Simulation summary

ilmenite (TiFeO3)
functional: PET-OMat-S (machine-learned potential)
volume: 10.9 Å³/atom
experimental value: volume = 10.53 Å³/atom (diffraction)